Formula, Symmetry, Case, Method, Remark, Result, lab value
zinc-blende ZnS, F-43m, -, PET-MAD-S 1.6 (machine-learned potential), -, average volume per atom 19.6 Å^3/atom, volume 19.09 Å³/atom (diffraction)
Ga6Sb5Bi, "P-4m2, tetragonal", -, PET-OMAD-S (machine-learned potential), without LO-TO splitting, highest-frequency Γ mode without LO–TO splitting 217 cm-1, -
wurtzite GaP, P63mc, -, PBE, -, crystallographic density D_x 4.012 g/cc; average nearest-neighbor distance 2.381 angstrom; cell parameter a 3.880 angstrom; c-axis length 6.393 angstrom; average distance from the P site to its 4 nearest neighbors 2.383 angstrom, "GaP (P63mc): a = 3.839, c = 6.34 Å (nanostructure, powder X-ray diffraction); GaP (cubic, F-43m): density 4.138 g/cm³ (300 K)"
ordered In0.75Ga0.25Se, "P3m1, trigonal", -, PBE+D3(BJ), -, average volume per atom 28.0 Å^3/atom, -
PbTi2SnO6, P4mm, -, HSEsol, -, calculated E_gap 1.92 eV, -
half-Heusler MgCuBi, F-43m, -, PBEsol, -, average volume per atom 21.2 Å^3/atom, -
Fe3Ag3Ga2, "Pmmm, orthorhombic", "[010], [001] shear strain component = +1.12%", PBE, -, net magnetization 0.90 μB/atom, -
ordered Sn0.25Si0.25Ge0.5, "Pm, monoclinic", "[001], [010] shear strain component = +1.5%", PBE, -, average nearest-neighbor distance 2.487 angstrom; minimum distance from Sn to its nearest neighbors 2.630 angstrom; maximum first-shell Sn–neighbour separation r_max 2.701 angstrom, -
SiGe, P3m1, +2.4% uniaxial strain along [11-20], SCAN, -, E_strain 5.891 meV/atom; axial stress under uniaxial loading (tensile positive) 3.698 GPa, -
ordered Ga0.875Al0.125N, "Cm, monoclinic", "under uniaxial strain of -1.5% in the [010] direction, other dimensions fixed", HSE06@PBE, -, calculated lowest direct bandgap 3.268 eV, -
Ga3PAsSb, Imm2, -, r²SCAN+rVV10, -, conduction-band effective mass 0.07 m_0, -
Ge2HfTiO6, Pmm2, -, MACE-MPA-0 (machine-learned potential), -, heat of formation -2.40 eV atom⁻¹, -
RbGdW2O8, "C2/c, monoclinic", -, PBE+U, -, maximum local spin moment 6.840 μ_B, -
19H-silicon carbide, -, "biaxial ε_∥ = +0.5%, (10-10) plane", Tersoff (force field), -, E_strain 0.899 meV/atom; direction-averaged in-plane stress σ_ip (positive for tension) 2.828 GPa, -
HfPtS4, "P2/m, monoclinic", "biaxial ε_∥ = -0.75%, (100) plane", MS2, -, conduction-band effective mass 0.44 m_0, -
ClF3 (chlorine trifluoride), "Cmc21, orthorhombic", -, PBEsol+D3(BJ), -, m_h* (harmonic average over directions) 3.578 m_0, -